DFT results

PBEsol run on MgTi11Si8 (P4/m), +0.8% biaxial strain in the (001) plane finished: near-Fermi-level density of states (DOS, window half-width ≈ 0.4 eV) = 0.749 states/eV per atom
rev-vdW-DF2 run on TaNb3S4Se4 (P3m1) (remark: doubtful: the average over energy may be far from the value at the Fermi level itself, and can even change the other way) finished: near-Fermi-level density of states (DOS, window half-width ≈ 0.4 eV) = 0.690 states/eV per atom
LDA run on nichromite (NiCr2O4), uniaxial [001] strain of -1.5% finished: near-Fermi-level density of states (DOS, window half-width ≈ 0.4 eV) = 0.602 states/eV per atom, spin polarization near the Fermi level = 85.61 %, largest atomic spin magnetic moment = 2.537 μB; vs experimental value: unstrained NiCr2O4 (Fddd): ordered moment = 1.83 μB (for Ni, 2 K, neutron powder diffraction)
PBEsol run on CoNi3Si8 (Pmmm) finished: near-Fermi-level density of states (DOS, window half-width ≈ 0.4 eV) = 0.197 states/eV per atom
PBEsol run on Nb6PtAl (P-4m2) finished: near-Fermi-level density of states (DOS, window half-width ≈ 0.4 eV) = 0.995 states/eV per atom
PBE run on Co2PAs2Cl (#4), under +1.2% shear between [001] and [010] (remark: doubtful: the average over energy may be far from the value at the Fermi level itself, and can even change the other way) finished: near-Fermi-level density of states (DOS, window half-width ≈ 0.4 eV) = 0.339 states/eV per atom
PBEsol run on Ta3VW2N6 (#25), (001) plane strained biaxially by -1.5% finished: near-Fermi-level density of states (DOS, window half-width ≈ 0.4 eV) = 0.333 states/eV per atom, strain energy E_s = 12.57 meV atom⁻¹, average in-plane normal stress (+ tensile, − compressive) = -13.22 GPa
PBEsol run on Ni3Ag2Cu3In4 (P3m1) finished: near-Fermi-level density of states (DOS, window half-width ≈ 0.4 eV) = 0.447 states/eV per atom
PBE+U run on CdCoO2 (Pmc21), spins alternating (001) planes (remark: doubtful) finished: near-Fermi-level density of states (DOS, window half-width ≈ 0.4 eV) = 0.120 states/eV per atom
PBEsol run on ZnTe5 (Pmna) (remark: doubtful) finished: near-Fermi-level density of states (DOS, window half-width ≈ 0.4 eV) = 0.523 states/eV per atom
vdW-DF-C09 run on Ti3TaAl8 (Imm2), +2% biaxial strain in the (010) plane finished: near-Fermi-level density of states (DOS, window half-width ≈ 0.4 eV) = 0.486 states/eV per atom
BLYP run on Sc3HfCu8 (R3m), on the lattice of Sc3HfIr8 finished: near-Fermi-level density of states (DOS, window half-width ≈ 0.4 eV) = 0.973 states/eV per atom
WC run on ordered Ta0.75Nb0.25Ir2 (#156) finished: near-Fermi-level density of states (DOS, window half-width ≈ 0.4 eV) = 0.876 states/eV per atom
SCAN run on Zr4Al3C6 (#194), pressure: 10 GPa finished: near-Fermi-level density of states (DOS, window half-width ≈ 0.4 eV) = 0.084 states/eV per atom
PBEsol run on Ba2YCu3O8 (#123) finished: near-Fermi-level density of states (DOS, window half-width ≈ 0.4 eV) = 0.487 states/eV per atom
PBEsol run on HfTi3AlN3 (#187) finished: near-Fermi-level density of states (DOS, window half-width ≈ 0.4 eV) = 0.284 states/eV per atom
PBEsol run on ZrTaSi2 (#25), pressure: 2.5 GPa finished: near-Fermi-level density of states (DOS, window half-width ≈ 0.4 eV) = 0.470 states/eV per atom
LDA run on LiMo2O4 (Fd-3m) finished: near-Fermi-level density of states (DOS, window half-width ≈ 0.4 eV) = 0.474 states/eV per atom
r2SCAN run on Ge6O (#163) finished: near-Fermi-level density of states (DOS, window half-width ≈ 0.4 eV) = 0.395 states/eV per atom
r2SCAN run on TaNb2WO8 (#2) finished: near-Fermi-level density of states (DOS, window half-width ≈ 0.4 eV) = 0.423 states/eV per atom
PBEsol run on Hf3ZrTi2N6 (#2), (001) in-plane biaxial strain of +1.6%, no out-of-plane cell relaxation (remark: doubtful: it relaxed to a cell whose proportions differ from the given one's by over 8%) finished: near-Fermi-level density of states (DOS, window half-width ≈ 0.4 eV) = 0.375 states/eV per atom, strain energy E_s = 10.62 meV atom⁻¹, average in-plane normal stress (+ tensile, − compressive) = 9.405 GPa
PBEsol run on Ta3CN2 (P-3m1) finished: near-Fermi-level density of states (DOS, window half-width ≈ 0.4 eV) = 0.375 states/eV per atom
PBEsol run on Cd6Mg2S3Se5 (#160) (remark: doubtful) finished: near-Fermi-level density of states (DOS, window half-width ≈ 0.4 eV) = 0.083 states/eV per atom
PBEsol run on TaC (P3m1), at 4 GPa finished: near-Fermi-level density of states (DOS, window half-width ≈ 0.4 eV) = 0.400 states/eV per atom